{"compound": "BaSr3Br4I4", "space_group": "I4mm", "method": "TASK", "remark": "doubtful", "orientationally averaged effective hole mass (harmonic average) [mₑ]": 1.322}
{"compound": "LaSeF", "space_group": "P-6m2, #187", "method": "DFT (r2SCAN)", "electron effective mass m* [mₑ]": 0.39}
{"compound": "SrMgNH", "space_group": "R3m, #160", "method": "DFT (r2SCAN)", "atomic volume [Å³/atom]": 15}
{"compound": "B4As3P", "space_group": "P-43m, #215", "method": "GFN1-xTB (tight binding)", "electron effective mass m* [mₑ]": 0.36}
{"compound": "intermetallic ZrAuCu4", "space_group": "F-43m, #216", "system": "(111) biaxial strain, ε = +0.8%", "method": "r2SCAN+SOC", "atomic volume [Å³/atom]": 14}
{"compound": "TaAu", "space_group": "P4/nmm", "system": "+2.4% uniaxial strain along [100]", "method": "hybrid DFT (HSE06)", "atomic volume [Å³/atom]": 18}
{"compound": "MgTe", "space_group": "R3m", "method": "hybrid DFT (HSE06)", "calculated energy band gap [eV]": 3.3, "lab value": "MgTe (phase not stated): band gap = 3.6 eV"}
{"compound": "Ba2MgB2O6", "space_group": "R-3m, #166", "method": "DFT-PBEsol", "elastic stiffness c33 [GPa]": 109.8, "elastic stiffness c44 [GPa]": 10.48, "polycrystalline Poisson's ratio ν (Hill average)": 0.398, "longitudinal wave speed cL in a polycrystal [km s⁻¹]": 5.001, "speed of sound (shear waves, polycrystal) [km s⁻¹]": 2.060, "Debye temperature from elastic constants [K]": 301.6}
{"compound": "intermetallic Ta3V2", "space_group": "Fmmm, #69", "method": "PET-MAD-S 1.6 (machine-learned potential)", "atomic volume [Å³/atom]": 16}
{"compound": "Cu2GeSiAs4", "space_group": "I-42m", "method": "r2SCAN+SOC", "remark": "doubtful: it includes the strain energy of another functional's geometry", "formation energy [eV/atom]": -0.1}
{"compound": "intermetallic Nb3Mn", "space_group": "Cmmm, #65", "method": "HSE03", "remark": "without LO-TO splitting", "highest-frequency Γ mode without LO–TO splitting [cm⁻¹]": 255}
{"compound": "hafnium tantalum nitride HfTa2N", "space_group": "P4/nmm, #129", "system": "pressurized to 6 GPa", "method": "DFT-PBEsol", "calculated energy band gap [eV]": 0.0}
{"compound": "half-Heusler YNiBi", "space_group": "F-43m, #216", "system": "pressurized to 4 GPa", "method": "DFT-PBEsol", "a-axis lattice constant [Å]": 6.305, "density [g/cm3]": 9.451, "nearest-neighbor distance averaged over all atoms [Å]": 2.730, "d_min(Ni–first shell) [Å]": 2.730, "longest Ni bond length in the first coordination shell [Å]": 2.730, "ΔV/V0 [%]": -3.951, "lab value": "YNiBi (F-43m) at ambient pressure: a = 6.412 Å (polycrystal)"}
{"compound": "AlSb", "space_group": "F-43m", "system": "-0.75% biaxial strain in the (110) plane", "method": "AM05", "calculated energy band gap [eV]": 1.1, "lab value": "unstrained AlSb (F-43m): band gap = 1.6 eV"}
{"compound": "intermetallic La3FeBi", "space_group": "R3m, #160", "system": "(0001) biaxial strain, ε = -1%", "method": "HSE12s+SOC", "D(E) averaged from about 0.2 eV below to about 0.2 eV above EF [states/eV per atom]": 0.677, "elastic strain energy [meV per atom]": 1.885, "mean biaxial stress (tension positive) [GPa]": -1.139}
{"compound": "intermetallic WCu3", "space_group": "Pm-3m, #221", "method": "DFT (r2SCAN)", "D(E) averaged from about 0.2 eV below to about 0.2 eV above EF [states/eV per atom]": 1.184, "Fermi-surface average of vF [10⁵ m/s]": 2.297, "spin polarisation of the electronic states near the Fermi level [%]": -48.60, "largest local spin magnetic moment μ_spin [μB]": 0.772, "intraband plasma frequency ωp (isotropic average) [eV]": 4.289}
{"compound": "Ta2AgF12", "space_group": "P-1", "method": "vdW-DF3-opt2", "formation energy [eV/atom]": -2.9}
{"compound": "intermetallic MgAg2In", "space_group": "Fm-3m, #225", "method": "LDA (VWN)", "D(E) averaged from about 0.2 eV below to about 0.2 eV above EF [states/eV per atom]": 0.212, "Fermi-surface average of vF [10⁵ m/s]": 13.90}
{"compound": "CuSc3As2Te2", "space_group": "P-4m2, #115", "method": "optB88-vdW", "electron effective mass m* [mₑ]": 1.88}
{"compound": "intermetallic NiCuIn4", "space_group": "P4/mmm, #123", "system": "pressurized to 6 GPa", "method": "DFT (r2SCAN)", "remark": "without LO-TO splitting", "highest-frequency Γ mode without LO–TO splitting [cm⁻¹]": 219}
{"compound": "potassium zinc gold selenide KZnAuSe2", "space_group": "Cmme, #67", "method": "hybrid DFT (HSE06)", "atomic volume [Å³/atom]": 28}
{"compound": "zinc oxide ZnO", "space_group": "P42/mnm, #136", "system": "+2.4% strain applied along the [001] axis", "method": "DFT (r2SCAN)", "mean lateral strain ε_lat [%]": -1.173}
{"compound": "indium sulfide InS", "space_group": "C2/m, #12", "method": "rVV10", "atomic volume [Å³/atom]": 27, "lab value": "InS (Pnnm): volume = 23.29 Å³/atom (diffraction)"}
{"compound": "ScInN2", "space_group": "R3m", "system": "+1.5% uniaxial strain along [0001]", "method": "vdW-DF-cx", "atomic volume [Å³/atom]": 15}
{"compound": "Ti2GeO", "space_group": "R-3m, #166", "method": "DFT-PBEsol", "calculated energy band gap [eV]": 0.0}
{"compound": "LaPdPt4", "space_group": "Cmmm", "method": "DFT (r2SCAN)", "lowest zone-centre optic mode frequency (negative when imaginary) [cm⁻¹]": 45.44}
{"compound": "B1 AlN", "system": "(111) biaxial strain, ε = -1.5%", "method": "vdW-DF-C09", "elastic strain energy [meV per atom]": 8.515, "mean biaxial stress (tension positive) [GPa]": -11.32}
{"compound": "Si4C3Ge", "space_group": "I-42m", "system": "at 7.5 GPa", "method": "TM", "calculated energy band gap [eV]": 0.0}
{"compound": "yttrium rhodium copper silicide YRhCuSi2", "space_group": "I-4m2, #119", "method": "PET-OMAD-S (machine-learned potential)", "elastic stiffness c44 [GPa]": 75.21, "polycrystalline Poisson's ratio ν (Hill average)": 0.312, "longitudinal wave speed cL in a polycrystal [km s⁻¹]": 5.660, "speed of sound (shear waves, polycrystal) [km s⁻¹]": 2.961, "Debye temperature from elastic constants [K]": 393.8}
{"compound": "intermetallic Hf4IrAu", "space_group": "P4/mmm, #123", "system": "uniaxial strain ∥ [001]: +3%, transverse dimensions constant", "method": "hybrid DFT (HSE06)", "remark": "without LO-TO splitting", "highest-frequency Γ mode without LO–TO splitting [cm⁻¹]": 178}
{"compound": "Pb4CdSe5", "space_group": "R-3m", "method": "GFN1-xTB (tight binding)", "atomic volume [Å³/atom]": 26}
{"compound": "rubidium tantalum fluoride RbTaF6", "space_group": "Fm-3m, #225", "system": "+1% strain applied along the [001] axis", "method": "WC", "elastic strain energy [meV per atom]": 0.394, "σ (uniaxial, tension positive) [GPa]": 0.370}